Calculated properties

* UB2 [#191]: PBE volume 11.0 Å3/atom; vs observed: volume 11.28 Å³/atom (diffraction)
* aragonite-type SrCO3: PBE calculated lowest direct bandgap 4.51 eV
* PbCl2-type ThS2 [Pnma]: LDA E_form -2.11 eV/atom; vs observed: formation enthalpy -626.3 kJ/mol (298 K)
* GaSb, after r2SCAN+rVV10 structural relaxation: RPA E_form -0.24 eV/atom; vs observed: formation enthalpy -41.8 kJ/mol (298 K)
* cubanite (Fe2CuS3): RPBE unit cell dimension a 6.334 Å, cell length b 11.137 Å, unit cell dimension c 6.472 Å; vs observed: a = 6.234, b = 11.12, c = 6.468 Å (diffraction, on the paper's own axes)
* 8H hexagonal perovskite Ta3Ba4LiO12: HSE06, corrected for spin-orbit coupling calculated lowest direct bandgap 4.66 eV
* WZnO4 [#13]: HSE06 calculated E_gap 4.52 eV
* Tl3PS4 [Pnma], on the r2SCAN+rVV10 structure: DD-RSH-CAM with spin-orbit coupling calculated E_gap 2.72 eV; vs observed: band gap 2.0 eV (from S K emission and absorption edges, error 0.2 eV, X-ray emission and absorption)
* NiSO4·H2O [C2/c]: rev-vdW-DF2 aggregate shear modulus 33.4 GPa, tensile modulus (isotropic) 86.4 GPa, isotropic transverse contraction ratio 0.293, C11 170 GPa, C12 70.1 GPa, C13 42.2 GPa
* Be3Al2Si6O18 [P6/mcc]: PBE0 bulk modulus B0 186 GPa; vs observed: bulk modulus 181.09 GPa (beryl, single crystal, 298 K, adiabatic, sample of density 2.698 g/cm3, Hill average from single-crystal elastic constants, ultrasonic pulse)
* GdFeO3-type TiYO3: r²SCAN+D3 unit cell dimension a 5.696 Å, cell length b 7.567 Å, unit cell dimension c 5.285 Å; vs observed: a = 5.692, b = 7.623, c = 5.343 Å (290 K, X-ray diffraction, on the paper's own axes)
* Sr(N3)2 [Fddd]: r²SCAN volume 14.9 Å3/atom